## rhombohedral IrCu intermetallic in R-3m
PBE results
density of states within about 0.2 eV of the Fermi energy: 1.150 states/eV per atom
average band velocity magnitude at EF: 3.782 10⁵ m/s

## nickel bromide NiBr2, ultrathin sheet
PBEsol results
net magnetic moment μ: 0.7 μB per atom

## BaCuInH6 in F-43m
PBEsol results
density of states within about 0.2 eV of the Fermi energy: 0.131 states/eV per atom

## orthorhombic MnGeO4 in Cmmm
LAK results
remark: not the ground state
directionally averaged hole effective mass (harmonic mean): 1.592 m_0
highest spin moment of any atom: 2.837 Bohr magnetons

## rhombohedral Ge4Si3 in R3m, (0001) biaxial strain, ε = -2.4%
PBEsol results
remark: doubtful: the gap is so narrow that the bands may be crossed or inverted
calculated direct gap Eg,dir: 1.023 eV

## trigonal ordered Sn0.25Si0.75C in P3m1
GFN1-xTB (tight binding) results
bulk modulus K: 198 GPa

## GaBSb2 in P3m1
PBEsol results
density of states within about 0.2 eV of the Fermi energy: 0.105 states/eV per atom

## ordered W0.5Mo0.5S2, ultrathin sheet, ΔL/L0 = +1.5% along the in-plane direction orthogonal to a shortest lattice vector, other dimensions clamped
PBE results
energy difference ΔE with respect to the unstrained lattice: 2.825 meV/atom
uniaxial stress as force per unit width (positive for tension): 1.994 N/m

## ScInSi2O7 in C2, +2% uniaxial strain along [010]
PBE results
volume per atom: 12 Å^3/atom

## tetragonal zirconium platinum nickel germanide Zr2PtNiGe2 in P-4m2, same cell size and shape as Ti2PtNiGe2
PBE results
calculated energy band gap: 0.4 eV

## rhombohedral ZrSi7C8 in R3m
SevenNet-l3i5 (machine-learned potential) results
single-crystal elastic constant C44: 13.10 GPa
Voigt-Reuss-Hill Poisson ratio ν_VRH: 0.365

## hexagonal lithium calcium phosphide LiCaP in P-62m, (0001) biaxial strain, ε = +1%
LDA results
directionally averaged hole effective mass (harmonic mean): 0.309 m_0

## wurtzite GaN in P6_3mc, at a pressure of 10 GPa
LDA results
volume per atom: 11 Å^3/atom
measured: GaN (P63mc) at ambient pressure: volume 11.52 Å³/atom (diffraction)

## B2 AlRu in Pm-3m, (001) biaxial strain, ε = -2%
PBEsol results
minimum optical phonon frequency ω_min at the Γ point (imaginary modes negative): 331.1 1/cm

## tetragonal barium lead iridium oxide BaPbIrO4 in I4mm
PBEsol results
volume per atom: 14 Å^3/atom

## orthorhombic SnAg3, (001) biaxial strain, ε = -2.4%
PBEsol results
unit-cell parameter a: 4.654 angstrom
lattice parameter b: 5.778 angstrom
lattice constant c: 5.319 angstrom
ρ_calc: 10.27 g/cm³
average nearest-neighbour interatomic distance: 2.880 angstrom
minimum first-shell coordination distance d_min of Sn: 2.890 angstrom
measured: SnAg3 (Pmmn): a = 2.99, c = 4.81 Å (on the paper's own axes); unstrained SnAg3 (Cu3Ti type (oP8), Pmmn): density 9.93 g/cm³

## α-Si3N4 in P31c
HSE06+D4 results
calculated direct gap Eg,dir: 6.170 eV
measured: optical gap 5.6 eV (powder, diffuse reflectance edge)

## tetragonal Al2Rh intermetallic in P4/mmm
r2SCAN results
ρ_calc: 5.206 g/cm³
average nearest-neighbour interatomic distance: 2.536 angstrom
unit-cell parameter a: 4.240 angstrom
lattice constant c: 2.784 angstrom
mean Rh-site bond distance (CN = 8): 2.536 angstrom

## tetragonal potassium bismuth niobium oxide KBiNb2O6 in P4/mmm
SevenNet-l3i5 (machine-learned potential) results
bulk modulus K: 155 GPa

## CdMgSn2O6 in R3
r2SCAN+D3(BJ) results
directionally averaged hole effective mass (harmonic mean): 2.280 m_0

## Sn2Si4C5Ge in P3m1, -1.5% biaxial strain in the (0001) plane
PBE results
remark: doubtful
density of states within about 0.4 eV of the Fermi energy: 0.155 states/eV per atom

## rhombohedral Mo2RhNiAl4 intermetallic in R-3m, at a pressure of 12 GPa
PBE results
volume per atom: 13 Å^3/atom

## SnNiHf half-Heusler, -4.5% [111] uniaxial strain
optB88-vdW results
volume per atom: 19 Å^3/atom
measured: unstrained SnNiHf (F-43m): volume 18.76 Å³/atom (diffraction)

## monoclinic Fe5Co2Ni3 intermetallic in P2/m, +2% [010] uniaxial strain
PBE results
net magnetic moment μ: 1.8 μB per atom